First-principles data

PbCd2SSe2 in No. 164 / HSEsol / computed smallest direct gap: 1.479 eV
Co2PtNi2 in No. 166, ε_biax = +1.6% in the (0001) plane / r2SCAN+rVV10 / density of states N(E) averaged over approximately EF ± 0.2 eV: 1.058 states/eV per atom / spin polarization near the Fermi level: -72.93 % / max. atomic spin moment ms: 1.975 μB
ZrWTe8 in No. 89, ε_biax = +2% in the (110) plane / PET-MAD-S 1.6 (machine-learned potential) / V/N: 31.8 Å³/atom
PtPdSe2S2, sheet, +1.5% uniaxial strain along a shortest lattice vector / DFT (r2SCAN) (remark: doubtful) / electron affinity (EA): 4.54 eV
Mo3Ti in No. 223 / PET-OMat-S (machine-learned potential) / modulus of rigidity (Hill average): 88.70 GPa / VRH-averaged elastic modulus E: 232.4 GPa / elastic stiffness c11: 384.0 GPa / elastic stiffness c12: 113.6 GPa / elastic stiffness c44: 66.46 GPa / νH: 0.310
ordered TlGaSe0.5Te1.5 in No. 42 / DFT-PBE / CBM effective mass: 0.48 m_0
LiCuH2 in No. 166, initial symmetry C2/m / optB88-vdW / computed band gap Eg: 0.64 eV
Dy3LaCo2Al6 in No. 194 / DFT-PBE / formation energy: -0.41 eV/atom
ordered In0.5Ga1.5O3 in No. 8 / DFT-PBE / formation energy: -1.75 eV/atom
CsAg2In2As3 in P-4m2, -0.75% biaxial strain in the (001) plane / DFT-PBEsol / frequency of the lowest Γ-point optical mode (negative values denote imaginary frequencies): -57.73 1/cm
ordered In0.25Ga0.25Al0.5N in No. 8, [001] axis strained uniaxially by +1.5% / PET-MAD-S 1.6 (machine-learned potential) / V/N: 11.9 Å³/atom
calcite-type GaBO3, ε_biax = +1% in the (10-10) plane / PET-MAD-S 1.6 (machine-learned potential) / V/N: 8.7 Å³/atom [lab value: unstrained GaBO3 (R-3c): volume 8.53 Å³/atom (100 K, diffraction)]
Ag / DFT-PBE / V/N: 17.8 Å³/atom [lab value: volume 16.87 Å³/atom (diffraction)]
RhCuAl2 in No. 123, biaxially strained by +2% in the (001) plane, cell otherwise fixed / DFT-PBE / computed band gap Eg: 0.00 eV
Eu3In4Ge in No. 140 / PBE+U / magnetic moment: 0.00 μB/atom
zinc-blende CdS / revPBE+D3(BJ) / computed smallest direct gap: 1.231 eV [lab value: band gap 2.42 eV (sphalerite, 298 K)]
WC-type MoN in No. 187 / DFT-PBE / frequency of the lowest Γ-point optical mode (negative values denote imaginary frequencies): 478.2 1/cm
CrMoN2 in No. 9 / SevenNet-l3i5 (machine-learned potential) / formation energy: -0.48 eV/atom
ordered NaTa0.5Nb0.5O3 in No. 146, ε_biax = +0.75% in the (0001) plane / DFT-PBE (remark: doubtful) / directional harmonic mean hole mass ⟨1/mh*⟩⁻¹: 2.733 m_0
hexagonal close-packed Cd / DFT-PBE (remark: doubtful) / avg. NN distance rNN: 3.016 Å
ordered W0.5Mo0.5SSe in No. 156, ε_biax = +0.5% in the (0001) plane / DFT (LDA) / directional harmonic mean hole mass ⟨1/mh*⟩⁻¹: 0.692 m_0
PbSi5C6 in No. 157 / DFT-PBE / frequency of the lowest Γ-point optical mode (negative values denote imaginary frequencies): 156.4 1/cm / ε∞ (isotropic average): 8.510 / static refractive index n(0) averaged over directions: 2.917 / optical birefringence (extraordinary minus ordinary): 0.066
ordered Al0.25In0.75N in No. 8, ε_biax = -0.75% in the (010) plane / GFN1-xTB (tight binding) / strain-induced change in total energy: 0.757 meV/atom / average in-plane normal stress (+ tensile, − compressive): -1.018 GPa
Fe5Ni in Cmmm, +1% uniaxial strain along [100] / DFT-PBE / magnetic moment: 1.95 μB/atom
Ca2AgSn in No. 38, [001] axis strained uniaxially by -2.4% / PET-OMAD-S (machine-learned potential) / V/N: 26.9 Å³/atom
NaCdHBr2 in No. 47 / DFT-PBEsol / CBM effective mass: 0.37 m_0
NaCl-type ThC / DFT-PBEsol / density of states N(E) averaged over approximately EF ± 0.2 eV: 0.528 states/eV per atom / mean Fermi velocity ⟨vF⟩: 4.368 10⁵ m/s / modulus of rigidity (Hill average): 76.14 GPa / VRH-averaged elastic modulus E: 193.8 GPa / elastic stiffness c11: 239.1 GPa / elastic stiffness c12: 93.29 GPa
Sn4GeSi7 in No. 8 / DFT (r2SCAN) / density of states N(E) averaged over approximately EF ± 0.4 eV: 0.105 states/eV per atom
TiCoNi2Al2 in Amm2 / EAM (force field) (remark: doubtful: it relaxed to a cell whose proportions differ from the given one's by over 8%; without LO-TO splitting) / highest optical phonon frequency at Γ: 316 1/cm
fcc Fe in Fm-3m / DFT-PBE (remark: not the ground state) / a-axis lattice constant: 3.482 Å / volumetric mass density: 8.786 g/cm3 / avg. NN distance rNN: 2.462 Å [lab value: a = 3.6 Å (γ (fcc), high-temperature phase), density 7.65 g/cm³ (γ, fcc, high-temperature phase)]
NbMoSe2S2 in No. 156, [1-100] axis strained uniaxially by -1.5% / PBE+D3(BJ) / a-axis lattice constant: 3.253 Å / lattice parameter c: 12.32 Å / volumetric mass density: 5.984 g/cm3 / avg. NN distance rNN: 2.464 Å / shortest center-to-vertex distance in the Mo coordination polyhedron: 2.405 Å / maximum distance from Mo to its first-shell neighbors: 2.540 Å
Fe2OTe in P21/m / DFT-PBE / V/N: 17.5 Å³/atom